First-principles data

At the GLLB-SC level, cristobalite-type boron orthophosphate (space group I-4) (biaxially strained by +1% in the (100) plane) shows a computed band-gap energy of 11.80 eV.
At the AM05 level, CuAlO2 (space group P63/mmc) (on the lattice of CuGaO2) shows a computed band-gap energy of 1.61 eV.
According to DFT-r2SCAN, ordered Ga0.25Al0.75As (space group P-43m) has a computed band-gap energy of 1.54 eV. Experimentally, Ga0.25Al0.75As (alloy, F-43m) has a band gap of 2.0 eV (300 K, indirect, Schottky barrier photoresponse).
At the TASK level, galena (PbS) (space group Fm-3m) shows a computed band-gap energy of 1.26 eV. As measured, it has a band gap of 0.41 eV (bulk).
At the GFN1-xTB (tight binding) level, γ-copper monoiodide shows a computed band-gap energy of 2.68 eV. In experiments on it, the band gap is 3.0 eV.
At the WC level, AlB2-type ScB2 (space group P6/mmm) shows a computed band-gap energy of 0.00 eV. In experiments on ScB2 (P6/mmm), the band gap is 0 eV (a metal, no gap).
At the PBE0@PBE level, NaNCO (space group R3m) shows a computed band-gap energy of 6.71 eV.
According to mBJ, AlH3 (space group R-3c) (at 4.5 GPa) has a computed band-gap energy of 4.40 eV. Measurements on AlH3 (R-3c) at ambient pressure find an optical gap of 3.72 eV (powder, UV-vis diffuse reflectance absorption edge).
According to PBE0@PBE, zinc monoxide (space group F-43m) (biaxially strained by +1% in the (001) plane) has a computed band-gap energy of 3.12 eV. In the lab, unstrained ZnO (zinc blende, F-43m) shows a band gap of 3.27 eV.
According to rSCAN, MgAgAs-type LuNiSb has a computed band-gap energy of 0.29 eV.
According to WC, ordered Ta0.5Nb0.5RuSb (space group P-4m2) has a computed band-gap energy of 0.35 eV.
According to optB88-vdW, B1 strontium monosulfide (under uniaxial strain of +2.4% in the [111] direction) has a computed band-gap energy of 2.81 eV. When unstrained SrS (Fm-3m) is measured, the band gap is 4.1 eV (298 K).
According to HSE06@PBE, GeC (space group R-3m) has a computed band-gap energy of 1.13 eV.
According to HSE06@PBE, trimagnesium diantimonide (space group P-3m1) (under uniaxial strain of -1.5% in the [11-20] direction) has a computed band-gap energy of 0.54 eV. In the lab, unstrained Mg3Sb2 (P-3m1) shows a band gap of 0.8 eV.
At the DFT-PBE level, AlAg (space group R-3m) shows a computed band-gap energy of 0.00 eV.
According to HSE06@PBE, rock-salt BaTe (space group Fm-3m) (at 1 GPa) has a computed band-gap energy of 2.09 eV.
At the DFT (LDA) level, TiTa2N3 (space group P-6m2) shows a computed band-gap energy of 0.00 eV.
According to HSE06@PBE, hexagonal H2CdO2 (biaxially strained by +2% in the (0001) plane) has a computed band-gap energy of 3.14 eV. Experimentally, H2CdO2 (P-3m1) has a band gap of 4.45 eV (nanostructure, 40 nm, optical absorption).
According to DFT-HSE06, carborundum (space group P-6m2) (biaxially strained by -0.5% in the (0001) plane) has a computed band-gap energy of 2.43 eV. Experiment gives SiC (4H, P63mc) a band gap of 3.28 eV (p-type).
At the GW (G0W0 from PBE) level, rock-salt barium monosulfide shows a computed band-gap energy of 3.41 eV. Experimentally, BaS (Fm-3m) has a band gap of 3.78 eV (rock salt, indirect).
At the GW (G0W0 from PBE) level, cubic BAs (space group F-43m) shows a computed band-gap energy of 1.69 eV. In experiments on it, the band gap is 1.83 eV (zincblende, single crystal, UV-Vis transmission).
According to GW (G0W0 from PBE), marcasite-type RuAs2 (space group Pnnm) has a computed band-gap energy of 0.76 eV. Experiment gives it a band gap of 0.69 eV (powder, temperature-dependent resistivity).
At the HSE06@PBE level, SnSiO4 (space group I41md) shows a computed band-gap energy of 4.29 eV.
At the vdW-DF-cx level, cubic trilithium antimonide shows a computed band-gap energy of 0.76 eV. Experimentally, Li3Sb (Fm-3m) has a band gap of 1.25 eV (β).